Compound	Space group	measured	Theory	Volume [Å^3/atom]
BiTl2P2S7	C2/c	volume 25.30 Å³/atom (175 K, diffraction)	revTPSS	26
Ni3Nb	Pmmn	volume 12.32 Å³/atom (diffraction)	PBE+D3	12
Al20Ti2La	Fd-3m	volume 17.52 Å³/atom (298 K, diffraction)	RPBE	18
tetragonal YLiF4	-	volume 11.93 Å³/atom (diffraction)	DFT (r2SCAN)	12
orthoferrite FeYbO3	Pnma	volume 11.01 Å³/atom (diffraction)	DFT-LDA	10
ThS	Fm-3m	volume 22.93 Å³/atom (diffraction)	r²SCAN+rVV10	23
CsSc(SeO3)2	Pnma	volume 17.12 Å³/atom (298 K, diffraction)	DFT (r2SCAN)	17
zircon-type VLuO4	-	volume 12.80 Å³/atom (298 K, diffraction)	vdW-DF2	14
kagome Sn2Fe3	-	-	vdW-DF-cx	16
Cs2Hg3S4	Ibam	volume 29.19 Å³/atom (293 K, diffraction)	DFT (PBE)	31
GaVNi2	Fm-3m	volume 12.23 Å³/atom (diffraction)	optB86b-vdW	12
Cd2SiO4	Fddd	-	hybrid DFT (HSE06)	13
Rh	Fm-3m	volume 13.75 Å³/atom (diffraction)	HSEsol	13
InYBa2Se5	Cmc21	volume 29.37 Å³/atom (153 K, diffraction)	BEEF-vdW	31
Y2C electride	R-3m	volume 22.71 Å³/atom (diffraction)	DFT (PBEsol)	22
B2 AgMg	Pm-3m	volume 17.64 Å³/atom (diffraction)	revPBE	19